DFT results

According to DFT (PBEsol), Hf3TiP4 [P3m1] has a density of electronic states g(E) within roughly 0.4 eV on either side of the Fermi level of 0.302 states/eV per atom.

According to MACE-MPA-0 (machine-learned potential), TaW2C2 [R-3m, rhombohedral] has a bulk modulus B of 341 GPa.

At the MN15 level, MgMn5Te6 [P3m1, trigonal] shows a magnetic moment of 2.08 μB per atom.

At the HSE06 hybrid DFT level, Sr2AlTaO6 [P4/mmm, tetragonal] (initial structure: P4/mmm, variant 2) shows an atomic volume of 12.0 A^3/atom.

At the DFT (PBEsol) level, RuNi8 [I4/mmm, tetragonal] shows a crystallographic density Dx of 9.780 g/cm³, a mean nearest-neighbour distance of 2.462 Å, a cell parameter a of 7.435 Å, a lattice constant c of 3.506 Å and an average distance from the Ni site to its 12 nearest neighbors of 2.477 Å.

At the SevenNet-l3i5 (machine-learned potential) level, LaO2 [P4_2/mnm, tetragonal] shows a formation energy from the elements of -2.51 eV/atom.

According to TASK, ordered Ba0.5Sr0.5GeSe2 [P2/m, monoclinic] has a CBM effective mass of 0.28 m_e.

According to rev-vdW-DF2, ZrS2I2 [P-1, triclinic] has a formation energy from the elements of -1.23 eV/atom.

In experiments on unstrained BP (F-43m), the band gap is 2.0 eV (300 K). According to HSE06 hybrid DFT, BP [P6_3/mmc, hexagonal] (biaxially strained by -1.5% in the (0001) plane) has a calculated Eg of 1.11 eV.

At the PET-OMAD-S (machine-learned potential) level, Y3In3ZrTe8 [R-3m, rhombohedral] shows a GH of 21.93 GPa, a Young's modulus E in the Hill approximation of 51.86 GPa, a C11 of 57.10 GPa, a C12 of 10.89 GPa, a C13 of 15.80 GPa and a C33 of 46.20 GPa.

At the r2SCAN meta-GGA level, Mg4CdZnS6 [P2/m, monoclinic] shows a formation energy from the elements of -1.35 eV/atom.

According to r2SCAN meta-GGA, Zr2OF5 [I4/mmm, tetragonal] has an atomic volume of 18.0 A^3/atom.

According to LAK, ScHfIn4 [F-43m] has a density of electronic states g(E) within roughly 0.2 eV on either side of the Fermi level of 0.424 states/eV per atom.

According to DFT (PBEsol), Ba2LaSbO6 [R-3, rhombohedral] (under biaxial strain of -1.5% in the (0001) plane, other dimensions fixed) has a lowest Γ-point phonon frequency excluding acoustic modes (imaginary reported as negative) of -26.48 cm-1, a mean high-frequency relative permittivity of 4.374, a n_avg (long-wavelength limit, mean over directions) of 2.091 and a signed birefringence (nε − nω) of -0.026.

According to r2SCAN meta-GGA, CuAl2O4 spinel (+1% strain along the [001] axis, no transverse cell relaxation) has a density of electronic states g(E) within roughly 0.4 eV on either side of the Fermi level of 0.408 states/eV per atom, a spin polarization near the Fermi level of -96.72 %, a largest atomic spin magnetic moment of 0.666 Bohr magnetons, a ΔE vs. the undeformed cell of -0.083 meV/atom and an applied uniaxial stress (σ > 0 for tension) of 1.249 GPa.

At the PBEsol+D3(BJ) level, CsHg2GaTe4 [I222] (remark: doubtful: it relaxed to a cell whose proportions differ from the given one's by over 8%) shows a reciprocal of the direction-averaged inverse hole effective mass of 0.410 m_e.